Simulation summary

Within MACE-MPA-0 (machine-learned potential), CrN in No. 139 (uniaxial strain ε = -3% along [100]) is found to have an energy relative to the unstrained structure of 1.626 meV/atom and a uniaxial normal stress (compression negative) of -2.719 GPa.
CdGaAsSe in R3m was studied in PET-OMat-S (machine-learned potential), where its ΔHf equals -0.44 eV/atom.
Zn2Cd4Se3Te3 in No. 8 was studied in PET-OMat-S (machine-learned potential), where its mean atomic volume equals 30.8 Å³ per atom.
Li5IrO4 in No. 12 was studied in HSE12s, where its net magnetization equals 0.20 Bohr magnetons per atom.
VW2Si6 in No. 71 (pressure: 4 GPa) was studied in r2SCAN, where its electronic DOS in a window of about ±0.2 eV centered on the Fermi energy equals 0.280 states/eV per atom.
Within HSE06, CaCdMo2O8 in I-4 (on the lattice of SrCaMo2O8) is found to have a calculated electronic band gap of 4.04 eV.
Within MACE-MPA-0 (machine-learned potential), Sn4PbZnSe6 in C2/m is found to have a lowest ω_opt(Γ) (< 0 if imaginary) of -71.85 cm⁻¹.
ZrSn2SSe5 in No. 156 was studied in LDA, where its hole eff. mass (directional harmonic avg.) equals 0.794 m_0.
Within PBEsol, rocksalt USb is found to have a mean atomic volume of 28.3 Å³ per atom. Measurements on USb (Fm-3m) find a volume of 29.66 Å³/atom (diffraction).
PbSnO3 in No. 140 (biaxial ε∥ = +1.5%, (001) plane) was studied in r2SCAN, where its mean atomic volume equals 13.8 Å³ per atom. As measured, unstrained PbSnO3 (Fd-3m) has a volume of 15.39 Å³/atom (diffraction).
Within PBEsol, FeIr4 in C2/m (-1% biaxial strain in the (001) plane) is found to have a maximum first-shell Fe–neighbour separation r_max of 2.675 angstrom and an εzz (z normal to the (001) plane) of 0.712 %.
Ba2Pd6GaAs in No. 166 was studied in LAK, where its calculated electronic band gap equals 0.00 eV.
Li2TiF6 in P42/mnm was studied in GW (G₀W₀@HSE06), where its calculated direct band gap equals 9.663 eV.
Within PET-OMat-S (machine-learned potential), ZrSi5CGe5 in No. 156 is found to have a mean atomic volume of 20.4 Å³ per atom.
LiNi5 in P-62m was studied in PBEsol, where its ΔHf equals 0.04 eV/atom.
Within PBEsol, ScInAl2N4 in No. 156 is found to have a mean atomic volume of 12.6 Å³ per atom.
Cs3GeSb3 in No. 8 was studied in MACE-MPA-0 (machine-learned potential), where its mean atomic volume equals 43.5 Å³ per atom.
Within r2SCAN, Au2ZnSiSe4 in No. 31 (under uniaxial strain of -3% in the [001] direction, other dimensions fixed) (remark: doubtful) is found to have a hole eff. mass (directional harmonic avg.) of 0.629 m_0.
Within PBEsol, Ba3SrPo4 in Pm-3m is found to have a Hill shear modulus of 16.46 GPa, a modulus of elasticity (Hill average) of 41.63 GPa, a second-order elastic constant C11 of 72.38 GPa, a second-order elastic constant C12 of 7.99 GPa and a second-order elastic constant C44 of 10.14 GPa.
Ag7Cd in No. 225 was studied in SevenNet-0 (machine-learned potential), where its Hill shear modulus equals 15.33 GPa, its modulus of elasticity (Hill average) equals 43.46 GPa, its second-order elastic constant C11 equals 100.1 GPa, its second-order elastic constant C12 equals 80.97 GPa, its second-order elastic constant C44 equals 21.01 GPa and its Poisson's ratio (Voigt–Reuss–Hill average) equals 0.417.
PtCuAl2 in No. 67 was studied in LDA, where its calculated electronic band gap equals 0.00 eV.
Within MACE-MPA-0 (machine-learned potential), TiNbMo6 in No. 123 (sheared by +3% between the [110] and [001] axes) is found to have an energy relative to the unstrained structure of 3.067 meV/atom and a shear stress σs of 2.061 GPa.
Sc2FeGa4Sn2 in I4/mmm (+1.5% biaxial strain in the (001) plane) was studied in OFR2, where its electronic DOS in a window of about ±0.2 eV centered on the Fermi energy equals 0.262 states/eV per atom.
C8H9NSe in No. 2 (biaxial ε∥ = +0.75%, (001) plane) was studied in HSE06+D3(BJ), where its calculated direct band gap equals 2.942 eV.
As2SSe2 in No. 166 (pressure: 8 GPa) was studied in HSE06+D3(BJ), where its mean atomic volume equals 18.6 Å³ per atom.
GaTlBi2 in No. 40 was studied in PBEsol, where its ΔHf equals 0.16 eV/atom.
Within PBEsol, Rb2LiAsF6 in No. 225 (remark: doubtful) is found to have a hole eff. mass (directional harmonic avg.) of 2.539 m_0.
Mn2CoPd9 in I4/mmm (I4/mmm order with 67% unlike pairs) was studied in SevenNet-0 (machine-learned potential), where its polycrystalline transverse sound velocity equals 1.975 km s⁻¹ and its elastic-constant Debye temperature TD equals 267.7 K.
CdLa5S8 in No. 82 was studied in PET-OMat-S (machine-learned potential) (remark: without LO-TO splitting), where its highest phonon wavenumber at q = 0 (without LO–TO splitting) equals 272 cm⁻¹.
Within PET-OMat-S (machine-learned potential), Y4InGaN2 in P-6m2 is found to have a Hill shear modulus of 53.35 GPa, a modulus of elasticity (Hill average) of 131.7 GPa, a second-order elastic constant C11 of 159.1 GPa, a second-order elastic constant C12 of 47.97 GPa, a second-order elastic constant C13 of 42.96 GPa and a second-order elastic constant C33 of 156.7 GPa.
HfP2O6F2 in No. 164 was studied in rev-vdW-DF2, where its mean atomic volume equals 13.6 Å³ per atom.
Within PET-OMAD-S (machine-learned potential), Pb3GeSe4 in No. 166 is found to have a mean atomic volume of 26.6 Å³ per atom.